Simulation summary

Compound  Symmetry  System  Functional  Volume [Å³/atom]  measured
silica  P6_422  -  MACE-MPA-0 (machine-learned potential)  14.0  volume = 13.23 Å³/atom (diffraction)
ZnHgSSe  P3m1  at p = 1 GPa  Stillinger-Weber (force field)  23.7  -
InAl2GaS6  Cm  -  PBE  22.5  -
TaAl  Cmmm  -  r²SCAN  16.6  -
KScZr2O6  Pmm2  -  PBE  14.5  -
Pb3Si  P6_3mc  -  PBE  37.1  -
GePb4C5  R3m  -  PBEsol  17.1  -
Ni2GeSi  P2_1/m  +1.2% uniaxial strain parallel to [100]  CHGNet 0.3.0 (machine-learned potential)  12.9  -
TiSiC2  P3m1  -  PET-OMAD-S (machine-learned potential)  11.6  -
Sr2ZrNbO6  C2/m  -  SevenNet-0 (machine-learned potential)  14.0  -
W2Ta2Ge3Si5  Pm  -  PBEsol  14.4  -
Mg2Sn2As3  R3m  -  PET-OMAD-S (machine-learned potential)  22.8  -
Sn2GeSi  P-4m2  (001) biaxial strain, ε = -0.5%  r²SCAN+rVV10  27.6  -
Ba2TiNbO6  P4/mmm  -  PET-OMat-S (machine-learned potential)  13.8  -
Pt3NiTe4  R3m  -  rev-vdW-DF2  22.3  -
LiPSe2  Cc  -  PBE  22.0  -